First-principles data

compound  symmetry  case  functional  remark  result  experimental value
Sr$_2$GeO$_4$  Ama2, #40  -  PBEsol+D3(BJ)  doubtful: it includes the strain energy of another functional's geometry  formation energy -2.60 eV atom⁻¹  -
Al$_2$Ga$_3$As$_2$Sb$_3$  I$\bar{4}$m2, #119  -  GGA-PBEsol  without LO-TO splitting  top zone-centre optical mode 348 cm⁻¹  -
Pt$_4$Si  P4/nmm, #129  -  GGA-PBEsol  -  unit-cell parameter a 3.932 Å; c 9.783 Å; D$_{calc}$ 17.75 g/cc; mean NN distance 2.491 Å  -
tetragonal WPbO$_4$  -  -  GGA-PBEsol  -  D$_{calc}$ 8.500 g/cc; mean NN distance 1.932 Å; unit-cell parameter a 5.464 Å; c 11.91 Å; ⟨d⟩ from the Pb site to its 8 NNs 2.605 Å  density 8.52 g/cm³, a = 5.46, c = 12.002 Å (1 K, diffraction)
V$_2$MnBaK$_2$O$_8$  P$\bar{3}$m1, #164  biaxial ε$_∥$ = +2%, (11$\bar{2}$0) plane  HSE  -  calculated band gap 3.88 eV  -
TiTe$_3$  P4/mmm, #123  (110) in-plane biaxial strain of +2%, no out-of-plane cell relaxation  GGA-PBEsol  -  N(E) within ~0.2 eV of E$_F$ 1.005 states/eV per atom; Fermi velocity averaged over the Fermi surface 4.190 10⁵ m/s; spin polarisation in the vicinity of the Fermi level 65.97 %; largest on-site spin moment 1.515 μ_B; mean in-plane stress σ$_∥$ (positive = tensile) 2.814 GPa  -
UNi5  F-43m  +4.5% biaxial strain in the (111) plane, other dimensions held  PET-OMat-S (machine-learned potential)  -  minimum optical phonon frequency ω$_{min}$ at the Γ point (imaginary modes negative) 59.42 cm⁻¹  -
CoMnV$_6$  Pm$\bar{3}$, #200  -  rev-vdW-DF2  -  calculated band gap 0.00 eV  -
LiYbRhSb  F-43m  -  SevenNet-0 (machine-learned potential)  -  B$_0$ 86 GPa  -
Sr5LaN4  C2/m  +0.5% biaxial strain in the (100) plane  OFR2  doubtful: the average over energy may be far from the value at the Fermi level itself, and can even change the other way  N(E) within ~0.2 eV of E$_F$ 0.324 states/eV per atom  -
Sr$_2$Ge$_3$Se$_8$  C2/m, #12  at a pressure of 2 GPa  r²SCAN  -  longest center-to-vertex distance in the Ge coordination polyhedron 2.653 Å; (V − V$_0$)/V$_0$ -3.976 %  -
SnGeSe$_2$  R$\bar{3}$m, #166  +2% [11$\bar{2}$0] uniaxial strain  PET-OMat-S (machine-learned potential)  -  elastic strain energy 1.529 meV/atom; applied uniaxial stress (σ > 0 for tension) 0.979 GPa  -
NiPd$_4$Ru$_4$  I4/mmm, #139  +3% [001] uniaxial strain  GGA-PBEsol  doubtful: two programs disagree under PBEsol  589 nm extinction coefficient 5.723  -
Na$_3$Cs$_3$As$_2$  P3m1, #156  -  SCAN  doubtful: it includes the strain energy of another functional's geometry  formation energy -0.42 eV atom⁻¹  -
SnS  P$\bar{6}$m2, #187  -  HSE  -  V/N 24.3 Å³/atom  SnS (Pnma): volume 24.31 Å³/atom (diffraction)
WC-type NbN  -  sheared by +3% between the [0001] and [11$\bar{2}$0] axes  r²SCAN  -  mean NN distance 2.203 Å; shortest N nearest-neighbour distance 2.203 Å; longest center-to-vertex distance in the N coordination polyhedron 2.260 Å  -